Simulation summary

## MgFeSiO4 (Pnma), double counting: following, kelvin: 600
PBEsol+DMFT at 600 K, paramagnetic results
paramagnet's gap by DMFT: 3.9 eV
paramagnet's largest lasting local moment along one axis by DMFT: 3.88 μB
largest instantaneous local moment along one axis by DMFT: 3.90 μB

## orthorhombic Co2Zr3Ge3 (Cmcm)
r²SCAN results
shear modulus: 87 GPa
Young's modulus: 218 GPa

## La3Pd4 (R-3), (14-50) surface
RPBE results
adsorption energy of whole O2 in RPBE: -4.15 eV

## HfZn2Al (P4/mmm), (211) surface
GGA-PBEsol results
work function: 4.0 eV

## trigonal Ti5Na4O12
HSE results
computed band gap: 4.2 eV

## orthorhombic Au2Sr (Imma)
r2SCAN+rVV10 results
net magnetic moment: 0.0 μB per atom

## cubic Fe2Zr4N (Fd-3m)
r²SCAN results
net magnetic moment: 0.0 μB per atom

## ZrSn15S32 (R-3m)
r2SCANh results
volume: 24 Å³ per atom

## rhombohedral ScCu3Se3 (R-3), (11-23) surface plane
r²SCAN results
surface energy: 0.3 J/m²

## Er2Sn2O7 (Fd-3m)
HSE results
remark: 4f moments left out
net magnetic moment: 0.0 μB per atom

## TbPdSn (Pnma)
r²SCAN results
formation energy: -1.0 eV per atom

## orthorhombic CdNa2Te2 (Ibam)
G0W0 with spin-orbit coupling results
computed band gap: 2.6 eV

## rhombohedral BiTmPo3 (R3m)
r2SCAN+rVV10 results
remark: 4f moments left out
net magnetic moment: 0.0 μB per atom

## monoclinic RuScSr2O6 (C2/m), neutral missing oxygen atom (v_O), μ_O at the O-rich limit
r²SCAN results
formation energy: 3.9 eV

## rhombohedral BiSbSeBr (R-3m)
r2SCAN+rVV10 results
formation energy: -0.5 eV per atom

## Cs3BaCu4(SO4)8 (P1)
r2SCAN+U results
remark: the magnetic order is undecided
net magnetic moment: 0.1 μB per atom

## L12 PbPt3, (221) surface plane
r²SCAN results
work function: 4.4 eV

## rhombohedral Cu3IrLa2 (R-3m), (01-15) surface plane
r²SCAN results
surface energy: 1.0 J/m²

## orthorhombic InZnON (Pca21)
HSE results
computed least direct gap: 1.34 eV

## hexagonal Be2Hf (P6/mmm), (10-12) surface plane
r²SCAN results
work function: 3.9 eV

## SrAlTaO5 (C2/c)
r²SCAN results
density: 5.87 g/cm³
energy above competing phases: 9 meV/atom
cohesive energy: 6.76 eV/atom

## LTT CoLa2O4
r2SCAN+U results
volume: 14 Å³ per atom
observed: CoLa2O4 (Cmce): volume 13.50 Å³/atom (diffraction)

## cubic ScSb (Pm-3m), (221) surface plane
r2SCAN+rVV10 results
remark: perhaps lowered by a distortion
surface energy: 0.4 J/m²

## Ir2MnSi (I4/mmm)
r²SCAN results
spin polarisation of the current, negative for the minority spin: 0.00 %
lowest plasma frequency of any direction: 2.98 eV
highest plasma frequency of any direction: 4.20 eV
resistivity times mean free path: 21.1 10⁻¹⁶ Ω m²
resistivity times mean free path, along the best axis: 15.0 10⁻¹⁶ Ω m²
resistivity times mean free path, along the worst axis: 26.4 10⁻¹⁶ Ω m²

## monoclinic BaNa2Si2O6 (P21)
r²SCAN results
formation energy: -2.9 eV per atom

## monoclinic Sr3In2P4O16 (P21/c), (010) surface plane
r²SCAN results
ionization potential: 6.6 eV

## Ti3Nb2B6 (Cmmm)
r²SCAN results
elongation of the equilibrium shape: 1.03
flatness of the equilibrium shape: 1.067
share of the equilibrium shape on its main form of face: 40 %
mean surface energy of the equilibrium shape: 3.17 J/m²
formation energy of a 5 nm particle: -0.683 eV per atom
sphericity of the equilibrium shape: 0.94

## triclinic WGa15Se40 (P1)
r2SCAN+rVV10 results
formation energy: -0.4 eV per atom

## trigonal HfZnN2 (P3m1), carbon at an interstitial site (C_i)
r2SCAN, against HSE06's band edges results
defect's donor level, below the conduction-band bottom: 1.47 eV
defect's acceptor level, above the valence-band top: 1.88 eV
defect's deepest level, from the nearer band edge: 1.47 eV

## orthorhombic ordered ZnTe0.8S0.2 (Imm2)
HSE results
computed least direct gap: 1.99 eV

## cubic RhFe64Si63 (Pm-3m)
r²SCAN results
largest atomic moment: 0.69 μB
magnetisation: 0.00 T
size of the spin polarisation at Fermi level: 0.00 %
lead of parallel spins over the best other order: -6 meV per magnetic atom

## hexagonal Al3RuZr2 (P63/mmc)
r²SCAN results
volume: 17 Å³ per atom